Simulation summary

crystal & space group & case & method & lattice thermal conductivity along the c axis at 300 K (BTE, HSE06) [W/(m K)] & lab value \\
\hline
orthorhombic MgSiN₂ & - & temperature: 300, grain: 1000 & DFT-HSE06 & 60.77 & thermal conductivity = 23 W/(m K) (ceramic, 300 K) \\
X2-Y2SiO5 & C2/c & temperature: 300, grain: 1 & DFT-HSE06 & 3.64 & thermal conductivity = 4.4 W/(m K) (monoclinic C2/c, single crystal, 303 K, undoped) \\
HgCu₂SiSeS₃ & #8 & temperature: 300 & DFT-HSE06 & 1.38 & - \\
MgAg₂SiTe₄ & #121 & temperature: 300 & DFT-HSE06 & 1.17 & - \\
SrCa2O3 & P-3m1 & temperature: 300 & DFT-HSE06 & 7.78 & - \\
Cu2ZnSiTe2S2 & Fmm2 & temperature: 300 & DFT-HSE06 & 3.74 & - \\
La₂TeS₂ & #164 & temperature: 300 & HSE06+D3 & 7.13 & - \\
Sc₂SeS₂ & #70 & temperature: 300 & DFT-HSE06 & 4.86 & - \\
AlZnPSe & #25 & temperature: 300, grain: 20 & DFT-HSE06 & 17.12 & - \\
cubic YbF₂ & - & temperature: 300 & DFT-HSE06 & 4.35 & - \\
Na2GeTeO6 & P-31c & temperature: 300 & DFT-HSE06 & 3.02 & - \\
antiperovskite SnCa₃O & - & temperature: 300 & DFT-HSE06 & 6.25 & SnCa3O (Pm-3m): thermal conductivity = 1.7 W/(m K) (polycrystal, doped, 290 K, four-contact measurement) \\
ZnCuAgSiTe₄ & #82 & temperature: 300 & DFT-HSE06 & 2.29 & - \\
wurtzite CdTe & - & temperature: 300 & DFT-HSE06 & 6.20 & CdTe (F-43m): thermal conductivity = 6.28 W/(m K) (lattice part) \\
TiAlLiO₄ & #95 & temperature: 300 & DFT-HSE06 & 7.00 & - \\
Cu₂AgSbS₄ & #121 & temperature: 300 & DFT-HSE06 & 1.69 & - \\
WLa₆O₁₂ & #148 & temperature: 300 & DFT-HSE06 & 3.76 & - \\
B6As & R-3m & temperature: 300 & DFT-HSE06 & 132.22 & thermal conductivity = 1.2 W/(cm K) (rhombohedral) \\
HgCu₂SiTe₂Se₂ & #5 & temperature: 300 & DFT-HSE06 & 1.66 & - \\
GaSrAsO & #186 & temperature: 300 & DFT-HSE06 & 4.51 & - \\
PbSb2O6-type CaSb₂O₆ & - & temperature: 300 & DFT-HSE06 & 5.73 & - \\
ThOSe & P4/nmm & temperature: 300 & DFT-HSE06 & 4.79 & - \\
InMgAgSe₃ & #21 & temperature: 300 & DFT-HSE06 & 1.72 & - \\
InMgCuTe₃ & #20 & temperature: 300 & DFT-HSE06 & 6.79 & - \\